Calculated properties

- Sc4InN5 (I4/m, no. 87), +2% biaxial strain in the (001) plane, other dimensions held: GGA-PBEsol theoretical band-gap energy 0.96 eV
- zinc-blende gallium phosphide: r²SCAN modulus of rigidity (Hill average) 59.25 GPa, VRH-averaged elastic modulus E 145.2 GPa, elastic tensor component C11 143.0 GPa, elastic tensor component C12 60.46 GPa, elastic tensor component C44 75.50 GPa [observed: shear modulus 55.3 GPa (isotropic average of measured elastic constants), Young's modulus 140 GPa, C11 140.5 GPa (quoted from Yogurtcu et al. 1981), C12 63 GPa (293 K), C44 71.6 GPa (cubic, single crystal, 298 K)]
- Ti2TaC2N (I4mm, no. 107): GGA-PBEsol cell volume per atom 10.1 Å3/atom
- ZrTi5N6 (C2/m, no. 12): AM05 ΔE_f -2.03 eV/atom
- Hf2Zr2SnS10 (P-3m1, no. 164), +1.5% biaxial strain in the (0001) plane: r²SCAN+rVV10 direction-averaged hole mass m_h (harmonic mean) 0.680 m_0
- cadmium fluoride (CdF2) (P6_222, no. 180): r²SCAN cell volume per atom 32.2 Å3/atom [observed: CdF2 (Fm-3m): volume 13.03 Å³/atom (diffraction)]
- RuFe3C4 (R3), -2.25% biaxial strain in the (11-20) plane: LDA (remark: doubtful: the gap is so narrow that the bands may be inverted) direction-averaged hole mass m_h (harmonic mean) 2.266 m_0
- cadmium bromide (CdBr2), two-dimensional crystal: GGA-PBE cell parameter a 4.058 Å, average distance from each atom to its closest neighbor 2.819 Å, thickness d from the bottommost to the topmost atom 3.134 Å, minimum first-shell coordination distance d_min of Br 2.819 Å, d_max from Br to its first coordination shell 2.819 Å
- KYCoO3 (Imm2, no. 44): GGA-PBEsol ΔE_f -1.98 eV/atom
- CZTS (Cu2ZnSnS4) (I-42m, no. 121): GGA-PBE structural energy difference relative to the Pmn21 form -6.44 meV atom⁻¹
- AlBN2 (P-6m2, no. 187), at 6 GPa: rVV10 change in cell volume -12.84 %
- AlB5Sb6 (P-62m, no. 189): PBE+D3 density of states within about 0.4 eV of the Fermi energy 0.108 states/eV per atom
- InAlO3 (R32, no. 155), R32 order with 88% unlike pairs: r²SCAN (remark: doubtful: it includes the strain energy of another functional's geometry) ΔE_f -2.44 eV/atom
- cassiterite (tin dioxide): AM05 cell volume per atom 12.2 Å3/atom [observed: volume 11.92 Å³/atom (diffraction)]
- W2Mo2STe7 (Pm, no. 6), -1% uniaxial strain along [100]: rev-vdW-DF2 direction-averaged hole mass m_h (harmonic mean) 2.444 m_0, elastic strain energy 1.050 meV atom⁻¹, uniaxial stress (+ tensile, − compressive) -1.318 GPa
- B5P3As2 (R3m, no. 160), +1.5% uniaxial strain along [0001]: GGA-PBEsol low-frequency dielectric constant 9.7
- TaNbO5 (Pmc2_1, no. 26), +3% biaxial strain in the (010) plane, other dimensions held: GGA-PBE theoretical minimum direct band gap 2.576 eV
- InBP2 (R3m, no. 160), at 4.5 GPa: GGA-PBEsol cell volume per atom 16.9 Å3/atom
- yttrium tantalate (YTaO4) (I-4m2, no. 119): r²SCAN direction-averaged hole mass m_h (harmonic mean) 2.827 m_0
- rock-salt hafnium nitride: GGA-PBE (remark: doubtful) density of states within about 0.4 eV of the Fermi energy 0.300 states/eV per atom
- ZrNb2MoN4 (P-3m1, no. 164), -2% biaxial strain in the (11-20) plane: GGA-PBEsol cell parameter a 2.897 Å, c 11.36 Å, ρ_calc 8.467 g/cm^3, average distance from each atom to its closest neighbor 2.180 Å, minimum first-shell coordination distance d_min of Zr 2.270 Å, d_max from Zr to its first coordination shell 2.277 Å
- cubic rubidium selenide, +1.6% biaxial strain in the (110) plane: r²SCAN+D3(BJ)-ATM (remark: without LO-TO splitting) highest optical phonon frequency at Γ 104 1/cm
- CSi5 (P31m, no. 157): LDA (remark: doubtful: it includes the strain energy of another functional's geometry) ΔE_f 0.17 eV/atom
- SnCdO2 (P4mm, no. 99), on the lattice of SnZnO2: PBE+D3(BJ) electron band mass 0.34 m_0